crystal  symmetry  case  method  remark  result  measured
ilmenite TiMgO<sub>3</sub>  -  -1.5% axial strain in the [0001] direction  DFT-r2SCAN  -  cell parameter a 5.069 Å; lattice constant c 13.66 Å; D<sub>calc</sub> 3.939 g/cm^3; mean NN distance 1.905 Å; minimum distance from Mg to its nearest neighbors 2.037 Å; largest Mg–ligand distance in the first coordination shell 2.139 Å  unstrained TiMgO3 (R-3): density 4 g/cm³; unstrained TiMgO3 (geikielite, R-3): a = 5.054, c = 13.905 Å (powder, 298 K, after cooling from 890 C, X-ray diffraction)
Mo<sub>2</sub>ZrN<sub>3</sub>  #123  -  DFT-PBEsol  -  wavenumber of the lowest-lying optical phonon at the Brillouin zone centre (negative if imaginary) -350.5 1/cm  -
C49 HfSi2  Cmcm  -  DFT-PBEsol  -  near-Fermi-level density of states (DOS, window half-width ≈ 0.2 eV) 0.234 states/eV per atom  -
ZnNiCu  Imma  -  DFT-HSE06  doubtful: it includes the strain energy of another functional's geometry  ΔH<sub>f</sub> 0.1 eV per atom  -
Cu2Ga2S3Se  Cm  -  DFT-r2SCAN  doubtful: it includes the strain energy of another functional's geometry  ΔH<sub>f</sub> -0.5 eV per atom  -
L10 PtV  -  -  TM  -  volume per atom 14 A^3/atom  volume 14.08 Å³/atom (diffraction)
half-Heusler IrTiAs  #216  -  DFT-r2SCAN  -  ΔH<sub>f</sub> -1.0 eV per atom  -
Ge<sub>5</sub>C  #119  -  DFT-PBEsol  -  near-Fermi-level density of states (DOS, window half-width ≈ 0.2 eV) 0.114 states/eV per atom  -
Ga<sub>3</sub>Al<sub>5</sub>As<sub>4</sub>Bi<sub>4</sub>  #160  -  DFT-r2SCAN  metallic, and in good metals electrons carry most of the heat; the lattice part leaves out scattering by electrons, so may be too high  wavenumber of the lowest-lying optical phonon at the Brillouin zone centre (negative if imaginary) 22.05 1/cm; orientation-averaged phonon thermal conductivity at room temperature 10.56 W m⁻¹ K⁻¹; κ<sub>L</sub> perpendicular to c at room temperature 12.83 W m⁻¹ K⁻¹; Tr(κ<sub>L</sub>)/3 at room temperature with zero isotopic mass variance 10.61 W m⁻¹ K⁻¹  -
IrPbAgH<sub>6</sub>  #156  -  TASK  -  hole conductivity effective mass (directional harmonic mean) 0.781 m_0  -
Al<sub>3</sub>In<sub>2</sub>As<sub>5</sub>  #160  -  DFT-r2SCAN  -  cell parameter a 4.133 Å; lattice constant c 50.73 Å; D<sub>calc</sub> 4.550 g/cm^3; mean NN distance 2.488 Å  -
LaAuGa2  R-3m  -  DFT-PBEsol  -  ΔH<sub>f</sub> -0.7 eV per atom  -
GaPt<sub>2</sub>Hf  #194  -  DFT-HSE06  without LO-TO splitting  highest phonon wavenumber at q = 0 (without LO–TO splitting) 226 1/cm  -
CoTaSi  #216  -  DFT-HSE06  -  isotropic Poisson ratio (VRH) 0.258; longitudinal wave velocity of the polycrystalline aggregate 6.245 km s⁻¹; transverse wave speed c<sub>T</sub> in a polycrystalline solid 3.565 km s⁻¹; elastic Debye temperature θ<sub>D</sub> 484.6 K  -
α-quartz SiO<sub>2</sub>  #154  -  HSE06+BSE  -  binding energy E<sub>b</sub> of the lowest-energy direct exciton 1.247 eV; n(589 nm) with excitonic effects 1.560  exciton binding energy 0.6 eV (α-quartz, single crystal, approximate, absorption edge minus first exciton peak), refractive index 1.544 (quartz, optical frequencies)
FeB-type TiSi  -  +1% isotropic strain within the (001) plane  DFT-HSE06  -  volume per atom 15 A^3/atom  -